Task: estimate the HSE06 result for Hg2CsCl3 in P4/mmm, no. 123.
Answer: mean atomic volume 37.1 Å^3/atom

Task: estimate the r2SCAN+U result for CoBeF5 in C2/c, no. 15.
Answer: mean atomic volume 12.3 Å^3/atom

Q: What does r2SCAN+rVV10 give for Ba2(OH)4·3H2O in Pm?
A: The mean atomic volume is 9.8 Å^3/atom.

Task: estimate the r2SCAN+U+rVV10 result for KNiBrCl2 in P4/mmm.
Answer: mean atomic volume 23.5 Å^3/atom

Q: What does r2SCAN give for Sr8Cs2S9 in R-3m, no. 166?
A: The mean atomic volume is 30.3 Å^3/atom.

When YH2 (Fm-3m) is measured, the volume is 12.02 Å³/atom (diffraction).
Task: estimate the r2SCAN result for δ-YH2 in Fm-3m.
Answer: mean atomic volume 11.7 Å^3/atom

Task: estimate the PBE result for BiLaS3 in Pnma, no. 62.
Answer: mean atomic volume 25.5 Å^3/atom

Q: What does r2SCAN+rVV10 give for HfTi2N3Cl3 in P2/c?
A: The mean atomic volume is 17.5 Å^3/atom.

Q: What does r2SCAN+rVV10 give for BiEuLi in Pnma, no. 62?
A: The mean atomic volume is 27.1 Å^3/atom.

Q: What does r2SCAN give for BaSiH2 in Pnma, no. 62?
A: The mean atomic volume is 18.6 Å^3/atom.

Experimentally, FeLiP2O7 (P21) has a volume of 11.60 Å³/atom (diffraction).
Q: What does r2SCAN+U give for FeLiP2O7 in C2, no. 5?
A: The mean atomic volume is 10.6 Å^3/atom.

In experiments on SbTeI (C2/m), the volume is 34.63 Å³/atom (diffraction).
Task: estimate the r2SCAN+D4 result for SbTeI in P-4m2.
Answer: mean atomic volume 37.3 Å^3/atom

Task: estimate the r2SCAN result for Pt3Cs2Te2O12 in P-1, no. 2.
Answer: mean atomic volume 18.8 Å^3/atom

Q: What does PBE give for BeNi4As in P21/m, no. 11?
A: The mean atomic volume is 11.0 Å^3/atom.

Task: estimate the PBE result for VRb3O4 in Cmc21, no. 36 (NM calculation).
Answer: mean atomic volume 21.5 Å^3/atom

Task: estimate the r2SCAN+U result for TiCrAlScO6 in P1, no. 1.
Answer: mean atomic volume 10.2 Å^3/atom

Q: What does r2SCAN+rVV10 give for Rb2SbBrCl4 in P1?
A: The mean atomic volume is 31.6 Å^3/atom.

Task: estimate the PBE result for CsZnMoF6 in Imma.
Answer: mean atomic volume 17.6 Å^3/atom

Task: estimate the r2SCAN result for In2Na in Fd-3m, no. 227.
Answer: mean atomic volume 27.3 Å^3/atom

Task: estimate the HSE06 result for cubic double perovskite OsScBa2O6.
Answer: mean atomic volume 13.5 Å^3/atom

Task: estimate the r2SCAN result for Rh2NiTh3 in Cmcm, no. 63.
Answer: mean atomic volume 22.8 Å^3/atom

Q: What does PBE give for HfNF in P4/nmm, no. 129?
A: The mean atomic volume is 13.8 Å^3/atom.

Q: What does r2SCAN+U+rVV10 give for MoCu3Cl6 in P31m, no. 157?
A: The mean atomic volume is 21.4 Å^3/atom.

Experimentally, BP (F-43m) has a volume of 11.68 Å³/atom (diffraction).
Q: What does r2SCAN give for c-BP?
A: The mean atomic volume is 11.7 Å^3/atom.